wurtzite LiI; WC; computed band-gap energy: 4.28 eV [expt.: LiI (P63mc): optical gap = 6.12 eV (film, exciton spectrum)]
cubic VFeP in F-43m; PET-OMat-S (machine-learned potential) (remark: without LO-TO splitting); highest Γ-point phonon frequency: 365 cm⁻¹
CaAl2Si2-type BaMg2As2; PBE+D3(BJ); electron effective mass: 0.36 m_e
trigonal TiMo3Al2C2 in P3m1; SevenNet-l3i5 (machine-learned potential); heat of formation: -0.37 eV per atom